{"compound": "ordered In0.5Ga0.5Se", "space_group": "No. 160", "method": "PBE+D3(BJ)", "softest optical mode frequency at q = 0 (negative if unstable) [1/cm]": 47.85}
{"compound": "ordered Sn0.5Ge0.5", "space_group": "No. 186", "system": "-2.4% uniaxial deformation along [0001]", "method": "GFN1-xTB (tight binding)", "softest optical mode frequency at q = 0 (negative if unstable) [1/cm]": 22.11}
{"compound": "antifluorite Rb2Te", "method": "PBE", "softest optical mode frequency at q = 0 (negative if unstable) [1/cm]": 68.84}
{"compound": "MgZnO2", "space_group": "R3m", "method": "rigid-ion Morse (force field)", "softest optical mode frequency at q = 0 (negative if unstable) [1/cm]": 112.0}
{"compound": "In2AlBi3", "space_group": "No. 156", "method": "SevenNet-0 (machine-learned potential)", "softest optical mode frequency at q = 0 (negative if unstable) [1/cm]": 27.01}
{"compound": "Ga4HfGeSi2O14", "space_group": "Cm", "method": "MACE-MPA-0 (machine-learned potential)", "softest optical mode frequency at q = 0 (negative if unstable) [1/cm]": -79.41}
{"compound": "cubic SrF2", "space_group": "No. 225", "system": "ε_biax = -1% in the (110) plane", "method": "PET-OMat-S (machine-learned potential)", "softest optical mode frequency at q = 0 (negative if unstable) [1/cm]": 199.4}
{"compound": "1T-HfS2", "space_group": "No. 164", "system": "under biaxial strain of -1.5% in the (0001) plane, other dimensions fixed", "method": "PBE+D3(BJ)", "softest optical mode frequency at q = 0 (negative if unstable) [1/cm]": 154.3, "mean electronic dielectric constant ε_∞": 9.666, "polarization-averaged long-wavelength refractive index": 3.109, "measured": "unstrained HfS2 (P-3m1): electronic permittivity 6.3 (in the basal plane, FTIR micro-reflectance), refractive index 2.49"}
{"compound": "w-BN", "space_group": "No. 186", "system": "ε_biax = +1.5% in the (10-10) plane", "method": "PBEsol", "softest optical mode frequency at q = 0 (negative if unstable) [1/cm]": 464.6, "mean electronic dielectric constant ε_∞": 4.669, "polarization-averaged long-wavelength refractive index": 2.161, "measured": "unstrained BN (cubic, F-43m): refractive index 2.12; unstrained BN (phase not stated): electronic permittivity 4.5 (optical dielectric constant)"}
{"compound": "ZrSiTe", "space_group": "P4/nmm", "system": "-3% uniaxial strain along [110]", "method": "LDA", "softest optical mode frequency at q = 0 (negative if unstable) [1/cm]": 81.36}
{"compound": "Hf2Au", "space_group": "No. 139", "method": "r2SCAN", "softest optical mode frequency at q = 0 (negative if unstable) [1/cm]": 80.36}
{"compound": "LuGaO3", "space_group": "No. 194", "system": "under biaxial strain of +1% in the (0001) plane, other dimensions fixed", "method": "PBEsol", "softest optical mode frequency at q = 0 (negative if unstable) [1/cm]": 64.07}
{"compound": "HfGe2SiO8", "space_group": "No. 143", "method": "SevenNet-0 (machine-learned potential)", "softest optical mode frequency at q = 0 (negative if unstable) [1/cm]": -77.97}
{"compound": "ordered In0.5Ga0.5P0.5Sb0.5", "space_group": "No. 160", "method": "PBEsol", "softest optical mode frequency at q = 0 (negative if unstable) [1/cm]": 48.78}
{"compound": "Pb2CGe", "space_group": "No. 8", "method": "PET-OMat-S (machine-learned potential)", "softest optical mode frequency at q = 0 (negative if unstable) [1/cm]": 24.40}
{"compound": "ordered Y3In0.5Al0.5N4", "space_group": "No. 111", "method": "PET-OMAD-S (machine-learned potential)", "softest optical mode frequency at q = 0 (negative if unstable) [1/cm]": 90.91}
{"compound": "Pb6S3SeTe2", "space_group": "No. 156", "method": "PET-OMat-S (machine-learned potential)", "remark": "doubtful: it relaxed to a cell whose proportions differ from the given one's by over 8%", "softest optical mode frequency at q = 0 (negative if unstable) [1/cm]": 14.50}
{"compound": "CoB", "space_group": "No. 63", "method": "PBE", "softest optical mode frequency at q = 0 (negative if unstable) [1/cm]": 189.6}
{"compound": "ordered PbZr0.5Ti0.5O3", "space_group": "No. 38", "method": "PBEsol", "softest optical mode frequency at q = 0 (negative if unstable) [1/cm]": -57.52}
{"compound": "CaGaGeH", "space_group": "No. 156", "system": "under biaxial strain of +2% in the (0001) plane, other dimensions fixed", "method": "LDA", "softest optical mode frequency at q = 0 (negative if unstable) [1/cm]": 141.4}
{"compound": "In2NSb", "space_group": "No. 115", "method": "PBE+D3(BJ)", "softest optical mode frequency at q = 0 (negative if unstable) [1/cm]": 49.50}
{"compound": "ordered Ge0.75Sn0.25", "space_group": "No. 156", "method": "PET-MAD-S 1.6 (machine-learned potential)", "softest optical mode frequency at q = 0 (negative if unstable) [1/cm]": 52.23}
{"compound": "Zr2HfO6", "space_group": "P-3m1", "method": "PBE", "softest optical mode frequency at q = 0 (negative if unstable) [1/cm]": 87.59}
{"compound": "zinc-blende ZnSe", "space_group": "F-43m", "system": "+2% biaxial strain in the (111) plane", "method": "PBE", "softest optical mode frequency at q = 0 (negative if unstable) [1/cm]": 182.4}
{"compound": "Pb2SnTiO6", "space_group": "Fm-3m", "method": "SevenNet-l3i5 (machine-learned potential)", "softest optical mode frequency at q = 0 (negative if unstable) [1/cm]": -108.2}
{"compound": "tetragonal PbTiO3", "method": "PBEsol", "softest optical mode frequency at q = 0 (negative if unstable) [1/cm]": 89.30, "mean electronic dielectric constant ε_∞": 7.187, "polarization-averaged long-wavelength refractive index": 2.681, "Δn (n_e − n_o)": -0.109, "measured": "electronic permittivity 7 (300 K), refractive index 2.668 (ceramic, at 633 nm, 300 K, ellipsometry)"}
{"compound": "W2MoO9", "space_group": "No. 65", "method": "PET-MAD-S 1.6 (machine-learned potential)", "softest optical mode frequency at q = 0 (negative if unstable) [1/cm]": -353.4}
{"compound": "ordered Hg0.5Zn0.5S", "space_group": "No. 160", "system": "ε_biax = +2% in the (0001) plane", "method": "PET-OMat-S (machine-learned potential)", "softest optical mode frequency at q = 0 (negative if unstable) [1/cm]": 41.09}
{"compound": "Cu3AgBr4", "space_group": "No. 215", "method": "GFN1-xTB (tight binding)", "softest optical mode frequency at q = 0 (negative if unstable) [1/cm]": 48.66}
{"compound": "ordered InGa0.5Al0.5O3", "space_group": "No. 187", "method": "MACE-MPA-0+D3(BJ) (machine-learned potential)", "softest optical mode frequency at q = 0 (negative if unstable) [1/cm]": 87.37}
{"compound": "Hf2As2S", "space_group": "No. 164", "method": "PBEsol", "softest optical mode frequency at q = 0 (negative if unstable) [1/cm]": 34.16}
{"compound": "SC16 GaAs", "space_group": "Pa-3", "system": "at 1 GPa", "method": "revPBE", "remark": "doubtful", "softest optical mode frequency at q = 0 (negative if unstable) [1/cm]": 59.38}